DFT results

| compound | space group | system | functional | result | measured |
|---|---|---|---|---|---|
| elpasolite Cs2NaLuF6 | - | - | PBEsol ΔSCF, scaled to measurement | estimated E_abs (Ce³⁺, lowest 4f→5d) 4.06 eV | - |
| KH2PO4 | P1 | - | r2SCAN+rVV10 | calculated band gap 5.90 eV | KH2PO4 (I-42d): band gap 6.95 eV (298 K) |
| NaMo3Se3 | P6_3/m | - | r2SCAN | net magnetic moment μ 0.00 μB/atom | - |
| Cr2TiO8 | C2/m | treated as non-magnetic | r2SCAN | atomic volume 14.0 A^3/atom | - |
| NiFeReO6 | P4_2nm | - | r2SCAN+U | max. atomic moment 3.96 μ_B; magnetisation μ0M 0.37 T; min(E_non-FM) − EFM -38.1 meV per magnetic atom | - |
| NiTaTe2 | Pmna | - | r2SCAN | crystal density 8.66 g/cm3; energy relative to competing phases 4 meV atom⁻¹; E_coh per atom 4.71 eV atom⁻¹; N(EF) 0.43 per eV per atom | - |
| KNaS | Pnma | - | r2SCAN+rVV10 | net magnetic moment μ 0.00 μB/atom | - |
| K3CoF6 | Fm-3m | - | r2SCAN+U | net magnetic moment μ 0.00 μB/atom | - |
| Li2CoFe3O6 | P1 | - | r2SCAN+U | crystal density 5.01 g/cm3; energy relative to competing phases 32 meV atom⁻¹ | - |
| Li4CoN2 | Pmm2 | - | r2SCAN | net magnetic moment μ 0.00 μB/atom | - |
| Zr5Sb4 | P63/mcm | - | r2SCAN+rVV10 | net magnetic moment μ 0.00 μB/atom | - |
| Ca3MgCo2Ni6 | R3m | - | r2SCAN | formation energy per atom -0.06 eV atom⁻¹ | - |